First-principles data

As measured, FeWO4 (P2/c) has an ordered moment of 4.75 μB (for Fe, 30 K, neutron powder diffraction). BEEF-vdW gives ferberite (FeWO4) (No. 13) a near-Fermi-level density of states (DOS, window half-width ≈ 0.4 eV) of 0.455 states/eV per atom, a spin polarisation near the Fermi level of -99.92 % and a largest on-site spin moment of 3.585 μB. DFT-PBEsol predicts that Sb substituting for Rh in VRh3 (Pm-3m) (1 in 24) has a near-Fermi-level density of states (DOS, window half-width ≈ 0.4 eV) of 0.822 states/eV per atom. hybrid DFT (HSE06) predicts that YRe4Si2 (No. 136) has a near-Fermi-level density of states (DOS, window half-width ≈ 0.4 eV) of 0.339 states/eV per atom. DFT (r2SCAN) predicts that the neutral point defect Vac_Nb (13-fold site) in Nb6FeSn2 (No. 157) (27-atom host supercell) has a near-Fermi-level density of states (DOS, window half-width ≈ 0.4 eV) of 0.729 states/eV per atom. DFT (r2SCAN) predicts that a neutral Pd vacancy (site 3 of 3) in La2Pd4As3P (P-4m2) (40-atom cell) has a near-Fermi-level density of states (DOS, window half-width ≈ 0.4 eV) of 0.408 states/eV per atom. DFT (LDA) predicts that Ni2Se3 (No. 167) has a near-Fermi-level density of states (DOS, window half-width ≈ 0.4 eV) of 0.592 states/eV per atom. DFT (r2SCAN) predicts that the point defect B_C in Hf2Ti2CN3 (No. 123) (substituted fraction x = 1/4) has a near-Fermi-level density of states (DOS, window half-width ≈ 0.4 eV) of 0.343 states/eV per atom. DFT (LDA) gives MgIn8Bi6 (No. 148) a near-Fermi-level density of states (DOS, window half-width ≈ 0.4 eV) of 0.413 states/eV per atom. BEEF-vdW predicts that Yb7Au3 (No. 186) has a near-Fermi-level density of states (DOS, window half-width ≈ 0.4 eV) of 0.567 states/eV per atom. vdW-DF3-opt2 predicts that TiRu3P2 (No. 26) has a near-Fermi-level density of states (DOS, window half-width ≈ 0.4 eV) of 0.465 states/eV per atom. r2SCAN+rVV10 gives ZrPd2Si2 (No. 139) a near-Fermi-level density of states (DOS, window half-width ≈ 0.4 eV) of 0.479 states/eV per atom. hybrid DFT (HSE06) gives W3MoGeSi7 (No. 44) a near-Fermi-level density of states (DOS, window half-width ≈ 0.4 eV) of 0.071 states/eV per atom. DFT (r2SCAN) gives the point defect P_Se in Bi3SeS3 (No. 11) (substituted fraction x = 1/4) a near-Fermi-level density of states (DOS, window half-width ≈ 0.4 eV) of 0.267 states/eV per atom. DFT-PBEsol gives AuCu4In (No. 216) a near-Fermi-level density of states (DOS, window half-width ≈ 0.4 eV) of 0.342 states/eV per atom. hybrid DFT (HSE06) gives the point defect P_Te in Sc4As3Te (No. 65) (substituted fraction x = 1/4) a near-Fermi-level density of states (DOS, window half-width ≈ 0.4 eV) of 0.191 states/eV per atom. DFT (LDA) gives NbRh3 (No. 221) (remark: doubtful: the average over energy may be far from the value at the Fermi level itself, and can even change the other way) a near-Fermi-level density of states (DOS, window half-width ≈ 0.4 eV) of 0.592 states/eV per atom.